Computed values

When ordered Zr0.75Ti0.25O2 (Pmm2) is calculated with MACE-MPA-0 (machine-learned potential), the mean atomic volume is 11.5 Å^3/atom.

We ran PBE+D3(BJ) on ordered MoSe1.5Te0.5 (P3m1) (-1.2% biaxial strain in the (0001) plane) and found that its mean atomic volume is 20.4 Å^3/atom.

We ran PW91 on ZrHfSe4 (P-4m2) and found that its mean atomic volume is 24.1 Å^3/atom.

When ordered Ga1.5Al1.5Sb1.5As0.5Bi (Cm) is calculated with DFT-LDA, the mean atomic volume is 27.8 Å^3/atom.

When ordered Cd0.5Hg0.5Se (P-4m2) is calculated with PET-OMat-S (machine-learned potential), the mean atomic volume is 30.4 Å^3/atom.

We ran EAM (force field) on Ag3CuAl8 (C222) (+1.6% biaxial strain in the (001) plane) and found that its mean atomic volume is 18.0 Å^3/atom.

We ran GGA-PBE on TmYAg2 (Fm-3m) (-1.5% biaxial strain in the (111) plane) and found that its mean atomic volume is 23.8 Å^3/atom.

When orthorhombic ZnSiN2 (Pna21) (+1.5% uniaxial strain along [100]) is calculated with r2SCAN meta-GGA, the mean atomic volume is 10.4 Å^3/atom.

When Ba2 La1 O6 Ta1 (R-3) is calculated with PET-OMAD-S (machine-learned potential), the mean atomic volume is 16.1 Å^3/atom.

When Cd1 N2 Sn1 (R3m) is calculated with MACE-MPA-0 (machine-learned potential), the mean atomic volume is 16.3 Å^3/atom.

Measurements on unstrained S4 V3 (P63/m) find a volume of 16.91 Å³/atom (170 K, diffraction). We ran WC on S4 V3 (P63/m) (+0.8% uniaxial strain along [11-20]) and found that its mean atomic volume is 16.2 Å^3/atom.

As measured, unstrained Cd1 O1 (Fm-3m) has a volume of 12.94 Å³/atom (diffraction). We ran WC on Cd1 O1 (F-43m) (+1.5% biaxial strain in the (001) plane) and found that its mean atomic volume is 16.1 Å^3/atom.

We ran PET-OMat-S+D3(BJ) (machine-learned potential) on ordered In0.5Ga1.5O3 (Cm) (-3% uniaxial strain along [100]) and found that its mean atomic volume is 11.5 Å^3/atom.

We ran PET-MAD-S 1.6 (machine-learned potential) on B1 Ga2 P3 (Imm2) and found that its mean atomic volume is 17.0 Å^3/atom.

When Zn2ZrTiO6 (C2/m) (-1% biaxial strain in the (001) plane) is calculated with PET-OMat-S (machine-learned potential), the mean atomic volume is 12.7 Å^3/atom.

When KCdWNbO6 (F-43m) is calculated with GGA-PBE, the mean atomic volume is 12.8 Å^3/atom.

In the lab, Zn2Te3O8 (C2/c) shows a volume of 14.82 Å³/atom (diffraction). We ran GGA-PBEsol on zincospiroffite (Zn2Te3O8) and found that its mean atomic volume is 14.5 Å^3/atom.

We ran r2SCAN meta-GGA on Pb3Sn3STe5 (Pmmm) (+1.5% uniaxial strain along [001]) and found that its mean atomic volume is 32.6 Å^3/atom.

When SrAl2HfO6 (P-3m1) is calculated with GGA-PBE, the mean atomic volume is 12.3 Å^3/atom.

When Ge1 Mg2 O4 Zn1 (Amm2) is calculated with GGA-PBE, the mean atomic volume is 13.9 Å^3/atom.

When Sn2GeS3 (P-3m1) is calculated with PET-MAD-S 1.6 (machine-learned potential), the mean atomic volume is 23.1 Å^3/atom.

In the lab, TiO2 (P42/mnm) shows a volume of 10.38 Å³/atom (diffraction). When TiO2 (Fd-3m) is calculated with PBEsol+U, the mean atomic volume is 25.5 Å^3/atom.

When Nb2 Pd3 S8 (Pbam) is calculated with r2SCAN meta-GGA, the mean atomic volume is 20.8 Å^3/atom.

When AlIn3Sb2Bi2 (Fmm2) (+2% uniaxial strain along [010]) is calculated with GGA-PBE, the mean atomic volume is 29.7 Å^3/atom.

We ran GGA-PBE on ordered Hf0.5Zr0.5N (C2/m) (-1.2% uniaxial strain along [010]) and found that its mean atomic volume is 11.9 Å^3/atom.

We ran GGA-PBEsol on Sc3AlN4 (R-3m) and found that its mean atomic volume is 10.4 Å^3/atom.

When Ge2 Ta1 V1 (R-3m) is calculated with PET-OMat-S (machine-learned potential) (remark: not the ground state), the mean atomic volume is 17.0 Å^3/atom.

We ran GGA-PBE on Mo1 N2 Ti1 (P-6m2) and found that its mean atomic volume is 9.8 Å^3/atom.

We ran SevenNet-0 (machine-learned potential) on Co2 In1 Sb1 (P-6m2) (remark: doubtful: it relaxed to a cell whose proportions differ from the given one's by over 8%) and found that its mean atomic volume is 17.2 Å^3/atom.

We ran GGA-PBE on ordered Al0.5Ga0.5N (R3m) and found that its mean atomic volume is 11.2 Å^3/atom.

When LiMnF3 (R-3) is calculated with GGA-PBEsol, the mean atomic volume is 11.0 Å^3/atom.

When Co2 Fe2 Mn1 Ni7 (Pmmm) is calculated with PET-OMat-S (machine-learned potential), the mean atomic volume is 11.1 Å^3/atom.